First-principles data

Experiment gives unstrained Bi2MgO6 (P42/mnm) a band gap of 1.8 eV (powder, optical band gap). When trirutile-type Bi2MgO6 (-0.5% biaxial strain in the (001) plane) is calculated with CAM-B3LYP, the theoretical bandgap is 4.02 eV.

We ran HSE12s on NiFe2Mn in I4/mmm, #139 (+2% biaxial strain in the (001) plane, other dimensions held) and found that its theoretical bandgap is 0.00 eV.